[r2SCAN+rVV10] sodium ozonide (P2_1), +1% uniaxial strain along [001]: calculated bandgap energy = 0.00 eV
[r2SCAN+D3(BJ)] Na3VS2Se2 (Cmm2): calculated bandgap energy = 1.96 eV
[LDA] Ge5SSe2Te2 (R-3m) (remark: doubtful: the gap is so narrow that the bands may be crossed or inverted): calculated bandgap energy = 0.09 eV
[M06-HF] BiAs3S6 (P21/m): calculated bandgap energy = 5.21 eV
[PBEsol] ordered AlP0.75As0.25 (R3m), -0.5% biaxial strain in the (0001) plane: calculated bandgap energy = 1.14 eV
[HSE06] LaAu2ZnSn (F222): calculated bandgap energy = 0.00 eV
[HSE06] layered perovskite strontium orthotitanate: calculated bandgap energy = 3.51 eV; vs observed: band gap 3.46 eV (K2MgF4-type layered perovskite, powder, diffuse reflectance spectroscopy)
[LDA] ordered Sc0.75Al0.25N (I4/mmm): calculated bandgap energy = 0.26 eV
[HSE06] Cu3S2 (R32): calculated bandgap energy = 0.00 eV
[TASK] huanzalaite (magnesium tungstate): calculated bandgap energy = 4.29 eV; vs observed: optical gap 4.17 eV (at an unstated temperature, by ultraviolet–visible spectroscopy, on a sample made by solid-state reaction)
[r²SCAN] TiNbMoPt (F-43m): calculated bandgap energy = 0.00 eV
[PBEsol] ZrCu2SiGe (Cmcm) (remark: doubtful: it relaxed to a cell whose proportions differ from the given one's by over 8%): calculated bandgap energy = 0.00 eV
[DD-RSH-CAM+SOC] ordered GaSe0.5S0.5 (R3m), +1% uniaxial strain along [1-100]: calculated bandgap energy = 2.21 eV
[HSE06] AuPd4In (P3m1): calculated bandgap energy = 0.00 eV
[r²SCAN] LuTlSSe (P-6m2): calculated bandgap energy = 1.26 eV
[HSE06] D022 NbNi3, +1% uniaxial strain along [001]: calculated bandgap energy = 0.00 eV
[PBEsol] Sn2SeS3 (R-3m): calculated bandgap energy = 0.63 eV
[PBEsol] HgBe3S2Se2 (Pmm2): calculated bandgap energy = 1.46 eV
[AM05] Ni2In3 (P-3m1), +0.8% uniaxial strain along [11-20]: calculated bandgap energy = 0.00 eV
[HSE06] Ta2TiCo9 (P-3m1), -3% biaxial strain in the (0001) plane: calculated bandgap energy = 0.00 eV
[HISS] Au2Al (Cmc21): calculated bandgap energy = 0.00 eV; vs observed: Au2Al (phase not stated): band gap 0 eV (metallic, no gap)
[HSE12s] TiAuZnGa (Pmmm): calculated bandgap energy = 0.00 eV
[HISS] BeZn2CdSe4 (P-42m): calculated bandgap energy = 2.89 eV
[HSE06] hafnium diselenide (Pca2_1): calculated bandgap energy = 1.52 eV; vs observed: HfSe2 (P-3m1): band gap 1.13 eV (n-type)